Computed values

Experiment gives ZnS (P63mc) a band gap of 3.84 eV (6H).
Q: What does HSE06@PBE give for 6H-ZnS (space group P63mc)?
A: The theoretical smallest direct gap is 3.196 eV.

In experiments on In2O3 (Ia-3), the band gap is 2.61 eV.
Task: estimate the PBE+D3(BJ) result for indium oxide (In2O3) (space group P-3m1).
Answer: theoretical smallest direct gap 0.809 eV

Task: estimate the GGA-PBE result for Sn8S2Se3Te3 (space group Pmm2) (under biaxial strain of +2% in the (010) plane) (remark: doubtful: the gap is so narrow that the bands may be crossed or inverted).
Answer: theoretical smallest direct gap 0.253 eV

Q: What does WC give for a sheet of InGaSe2 (on the lattice of InGaS2)?
A: The theoretical smallest direct gap is 1.603 eV.

Experiment gives LiNbO3 (R3c) a smallest direct gap of 4.12 eV (optical absorption).
Task: estimate the GGA-PBEsol result for lithium niobium oxide (LiNbO3) (space group P21/c).
Answer: theoretical smallest direct gap 3.423 eV

Task: estimate the optB88-vdW result for lithium tantalum niobium oxide (Li2TaNbO6) (space group R-3) (+2.4% axial strain along [0001] at fixed cross-section).
Answer: theoretical smallest direct gap 3.074 eV

Q: What does HSE give for a two-dimensional structure of Bi2Sb4Se3Te6 (in-plane ε_xx = ε_yy = +2%)?
A: The theoretical smallest direct gap is 1.096 eV.

In the lab, KSrCO3F (P-6m2) shows an optical gap of 6.36 eV (single crystal, UV transmission cut-off wavelength).
Task: estimate the GW (G0W0@PBE) result for KSrCO3F (space group P-6m2).
Answer: theoretical smallest direct gap 6.801 eV